Calculations on Mn4Fe2Pb3Ge3 (space group Pmmm) ((1,1) superlattice) with r2SCAN (remark: doubtful: it includes the strain energy of another functional's geometry) yield a formation energy of 0.18 eV per atom.
As measured, FeCoRuGe (F-43m) has a saturation moment per atom of 1.25 μB (5 K, isothermal magnetisation). Calculations on FeCoRuGe (space group P3m1) ((3,3) superlattice) with HISS yield a magnetic moment of 1.26 μB per atom.
Calculations on Ni2TeSe3S3 (space group P31m) ((1,1) superlattice) with r2SCAN (remark: doubtful: it includes the strain energy of another functional's geometry) yield a formation energy of -0.10 eV per atom.
Calculations on GdScCu4 (space group Pmma) ((1,1) superlattice) with HSE06 yield a theoretical band gap of 0.00 eV.
With PBEsol, we obtain for Ir3Au2 (space group R-3m) a volume of 15.2 Å³ per atom.
With HSE06, we obtain for LaZrScSi (space group C2/m) ((2,2) superlattice) (remark: doubtful: it includes the strain energy of another functional's geometry) a formation energy of -0.49 eV per atom.
With PBEsol, we obtain for RbCsKCu3P2 (space group R-3m) ((2,2) superlattice) (remark: doubtful) a mean electronic relative permittivity of 7.299 and a long-wavelength refractive index (mean over directions) of 2.702.
With HSE06, we obtain for KEuO2 (space group R-3m) a magnetic moment of 1.50 μB per atom.
Calculations on B19 WIr (space group Pmma) with r2SCAN-L yield a density of states within about 0.4 eV of the Fermi level of 0.653 states/eV per atom.
Calculations on PtAuAg2 (space group R-3m) ((2,2) superlattice) with PBEsol yield a volume of 16.2 Å³ per atom.
With PBEsol+SOC, we obtain for UNi4Sn (space group F-43m) a density of states within about 0.4 eV of the Fermi level of 1.480 states/eV per atom.
Calculations on ZnSiAsP (space group I212121) ((1,1) superlattice) with PET-OMAD-S+D3(BJ) (machine-learned potential) yield a formation energy of -0.20 eV per atom.